Calculated properties

Calculations on KAgZnTe2 in I-4m2 with HSE06 yield a formation enthalpy of -0.66 eV per atom.

Calculations on TlWSbO6 in Ima2 with r²SCAN+rVV10 with the gap of HSE06, with independent particles yield a largest principal value of the long-wavelength refractive index n∞ of 2.11 and a single-oscillator energy E0 of 7.6 eV.

Calculations on cobaltite (cobalt sulfarsenide) with r²SCAN+rVV10 yield a net spin moment of 0.00 μB per atom.

Calculations on AlHf3C2 MAX phase in P63/mmc with the Boltzmann equation for a metal (r²SCAN, scaled by Ziman's formula, with PBEsol's spin-orbit correction) yield a phonon-limited resistivity at 77 K from the Ziman formula (r2SCAN, including any spin-orbit correction) of 2.98 μΩ·cm.

With a photodiode's simulation (drift-diffusion, with HSE06's gap and AMSET on r²SCAN's bands), we obtain for Ga4SrO7 in C2/c a bandwidth-efficiency product (BEP) of 0.00 GHz and a quantum efficiency at a wavelength of 355 nm of 0.00 %.

With r²SCANh, we obtain for indium monoxide (InO) in I4/mmm a formation enthalpy of -1.55 eV per atom.

With r²SCAN+rVV10 with the gap of G₀W₀@r²SCAN, with independent particles, we obtain for Bi2OF4 in C2/c (gap: G0W0, wavelength: 193, period: 100, width: 30, height: 150) an index of refraction of the film at 193 nm of 2.49 and a k (film, λ = 193 nm) of 0.00.

With r²SCAN, we obtain for Zr3BN in Cmcm a phonon-limited resistivity at 300 K along the most conductive direction (r2SCAN, with any spin-orbit correction) of 49.37 μΩ·cm.

With r²SCAN, we obtain for GaPu2 in P63/mmc an incompressibility of 57 GPa.

Calculations on W3CrB4 in Amm2 with r²SCAN yield a formation enthalpy of -0.39 eV per atom.

Calculations on Hf3C2N in Immm with r²SCAN yield a net spin moment of 0.00 μB per atom.

Calculations on ordered Mg0.5Hg0.5Se in Pmn21 with Boltzmann equation in r²SCAN yield a fractional contribution of intermode tunnelling to κph at T = 300 K from the phonon Boltzmann equation in r2SCAN of 11.72 %, a max/min LTC anisotropy at 300 K (DFT-r2SCAN + BTE) of 2.35, a worst-direction phonon thermal conductivity kph at 300 K (Boltzmann transport, r2SCAN) of 0.50 W/m-K, a mean relative phonon linewidth at 300 K (BTE, r2SCAN) of 5.16 % and a r²SCAN-calculated mean κph at 300 K of 0.826 W/m-K.

With r²SCAN, we obtain for Ga3PdSr2 in P6/mmm a formation enthalpy of -0.59 eV per atom.

Measurements on Ba2TiSi2O8 (P4bm) find a size of the birefringence of 0.01 (fresnoite, single crystal, at 589 nm, synthetic) and a refractive index of 1.775 (fresnoite). With r²SCAN+U, of the electrons alone, at long wavelengths, we obtain for Ba2TiSi2O8 in P4bm a birefringence magnitude of 0.023 and a RI of 1.774.

Calculations on cobalt tantalate (CoTa2O6) in P42/mnm with Boltzmann equation in r²SCAN yield a fractional contribution of intermode tunnelling to κph at T = 300 K from the phonon Boltzmann equation in r2SCAN of 10.00 % and a mean relative phonon linewidth at 300 K (BTE, r2SCAN) of 3.10 %.

Experiment gives SrSi6N8 (Imm2) a band gap of 3.6 eV (powder, diffuse reflectance edge). With HSE06, we obtain for SrSi6N8 in Imm2 a computed band-gap energy of 4.47 eV.